Benchmark for Y4AlSiO8N (P21/c)

Volume: calculated: MACE-MPA-0 (machine-learned potential) 13.84 Å³/atom; HSE 13.43 Å³/atom; GGA-PBEsol 13.32 Å³/atom; r²SCAN 13.48 Å³/atom | measured: 13.43 Å³/atom (300 K, diffraction)
Band gap: calculated: BLYP 4.03 eV; HSE 5.24 eV; r²SCAN 4.33 eV; DFT-LDA 3.69 eV; AK13 5.52 eV; r2SCANh 5.13 eV; GGA-PBEsol 3.78 eV | measured: 4.56 eV (powder, 295 K, diffuse reflectance)